Simulation summary

* ZnCu2Cl4 (I-42m): MACE-MPA-0 (machine-learned potential) K0 16 GPa
* SrRuO3 (P21/m): HSE06 K0 142 GPa [experiment: SrRuO3 (orthorhombic perovskite, Pnma): bulk modulus = 192 GPa (powder, 300 K, high-pressure XRD equation of state)]
* PbIrTe4 (P2/m): LDA K0 65 GPa
* ZnLi2SiSe2Te2 (C2): PET-OMAD-S+D3(BJ) (machine-learned potential) K0 39 GPa
* CdMgSe2 (I-42d): r2SCAN K0 51 GPa
* BiAlKH (P3m1): PET-OMat-S (machine-learned potential) K0 20 GPa
* BePbPSb (Cc): HSE06 K0 59 GPa
* Cu4Co4TaTi3 (Pmm2): EAM (force field) K0 135 GPa
* CrNb2CN2 (I4/mmm): PBEsol K0 266 GPa
* Sc3CAs (Cmcm): PET-OMat-S (machine-learned potential) K0 97 GPa
* C7H8N4Se (P21): rVV10 K0 13 GPa
* Zr2Ti2Si3GeTe4 (Cc): PET-MAD-S 1.6 (machine-learned potential) (remark: doubtful: it relaxed to a cell whose proportions differ from the given one's by over 8%) K0 39 GPa